## NiAs-type nickel bismuthide
DFT (r2SCAN) results
formation energy per atom: 0.02 eV per atom
expt.: formation enthalpy -7.41 kJ/mol (at 298 K, by solution calorimetry)

## BaCuScSe$_3$ (Cmcm, no. 63)
DFT (r2SCAN) results
formation energy per atom: -1.74 eV per atom

## RbAu$_4$Zn$_4$ (I4/m, no. 87)
DFT (r2SCAN) results
formation energy per atom: -0.28 eV per atom

## LiNb$_2$O$_5$ (C2/m, no. 12)
hybrid DFT (HSE06) results
formation energy per atom: -2.58 eV per atom

## Pb(OH)Cl (C2/m)
rev-vdW-DF2 results
formation energy per atom: -1.24 eV per atom
expt.: Pb(OH)Cl (laurionite, Pnma): formation enthalpy -110.1 kcal/mol

## palladium sulfite (P2$_1$/m, no. 11)
r2SCAN+rVV10 results
formation energy per atom: -0.98 eV per atom

## HfNiBi (Pmma, no. 51)
r2SCAN+rVV10 results
formation energy per atom: -0.40 eV per atom

## pyrite-type palladium pernitride
DFT (r2SCAN) results
formation energy per atom: 0.42 eV per atom